Formula  Symmetry  System  experiment  Method  Remark  Result
Fe6AlGe  P4/mmm  (112)-oriented surface  -  DFT-r2SCAN  -  adsorption energy of O by r2SCAN -0.62 eV; adsorption energy of C by r2SCAN 2.39 eV; adsorption energy of C less that of O by r2SCAN 3.016 eV
PrY7Ta24N48  Cm  -  -  r2SCANh  -  volume 11 Å³ per atom
Sc2SbS  Pnma  (210)-oriented surface  -  DFT-r2SCAN  -  work function 3.5 eV
HfGeO4  I41/a  -  -  G0W0 with the Bethe-Salpeter equation (from r2SCAN)  estimated for the indirect exciton, with the direct one at 6.45 eV  calculated optical gap by G0W0 and the Bethe-Salpeter equation 6.32 eV
HfPtZn2  Cmcm  (110)-oriented surface  -  DFT-r2SCAN  -  work function 3.8 eV
Al2Sn2O7  C2/c  -  -  DFT-HSE06  -  formation energy -2.2 eV per atom
Bi3Ta13O36  P1  -  -  DFT-r2SCAN  -  calculated band gap 0.3 eV
Li5FePd6  Immm  -  -  DFT-r2SCAN  -  shear modulus 41 GPa; Young's modulus 108 GPa
In8As7N  F-43m  -  -  r2SCAN+rVV10  -  shear modulus 27 GPa; Young's modulus 71 GPa
GdH2 (gadolinium dihydride)  Fm-3m  interstitial sulfur atom (S_i)  -  DFT-r2SCAN  -  binding energy of one added S atom 1.41 eV; volume that one added S atom takes up 17.6 Å³; change of the cell's net moment with one S atom added 0.00 μB
RuB26N27  Cm  -  -  r2SCAN+rVV10  -  formation energy -1.3 eV per atom
Y4Ir2Cl  R-3m  -  -  r2SCAN+D4  -  formation energy -1.0 eV per atom
Bi4O7  P-1  -  band gap 1.89 eV (optical gap quoted from earlier work)  DFT-HSE06  -  calculated band gap 2.4 eV
Ta2Be3  Cmcm  (061)-oriented surface  -  DFT-r2SCAN  -  work function 4.9 eV
Zr9W4B  P6_3/mmc  -  -  DFT (LDA)  -  volume 19 Å³ per atom
MgZnSnO4  Imma  -  -  an optimally tuned hybrid with spin-orbit coupling  -  calculated band gap 5.0 eV
Pb2(PO4)I  P2_1/c  -  -  DFT-r2SCAN  -  bulk modulus 28 GPa
GdBi (gadolinium bismuthide)  Fm-3m  -  -  DFT-r2SCAN  -  largest atomic moment 7.10 μB; magnetisation 0.00 T; size of the spin polarisation at Fermi level 0.00 %; lead of parallel spins over the best other order -11 meV per magnetic atom
Hf2AuAl3  R-3m  -  -  DFT-r2SCAN  -  volume 17 Å³ per atom
V3Mn3Si2  R32  -  -  DFT-r2SCAN  -  volume 12 Å³ per atom
Ag2HgGeTe2Se2  C2  interstitial gallium atom (Ga_i)  -  the study of a defect in HSE06 (with r2SCAN+rVV10's lattice and size correction)  -  defect's deepest level by HSE06, from the nearer band edge 0.18 eV
La2N  R-3m  (10-17)-oriented surface  -  DFT-PBEsol  -  work function 2.6 eV
YSc2N3  P-3m1  -  -  r2SCANh  -  volume 12 Å³ per atom
Bi3GeSe6  Cmc2_1  -  -  r2SCAN+rVV10  -  formation energy -0.3 eV per atom
rhombohedral bismuth selenide  -  -  density 7.27 g/cm³ (solid at its melting point), cohesive energy 2.62 eV per atom (heats of formation)  r2SCAN+rVV10  -  density 7.46 g/cm³; energy above competing phases -73 meV/atom; cohesive energy 3.06 eV/atom
NaSc(SO4)2  C2/m  -  -  DFT-HSE06  -  calculated least direct gap 6.18 eV
Pb2PtO6  Pnnm  -  -  DFT-r2SCAN  -  net magnetic moment 0.0 μB per atom
Ca15MgGe16N32  I-4  -  -  r2SCANh  -  formation energy -0.8 eV per atom
Nd8YCr7O24  P-1  (02-3)-oriented surface  -  r2SCAN+U  -  surface energy 1.4 J/m²
Cu2NiO3  Pmmn  -  -  DFT-r2SCAN  -  elongation of the equilibrium shape 1.03; flatness of the equilibrium shape 1.59; mean surface energy of the equilibrium shape 1.00 J/m²; formation energy of a 5 nm particle -0.770 eV per atom
Na3MoO4  Pmn21  -  -  r2SCAN+U  -  shear modulus 14 GPa; Young's modulus 37 GPa
Ti5Ge4  Pnma  -  -  DFT-r2SCAN  -  formation energy -0.7 eV per atom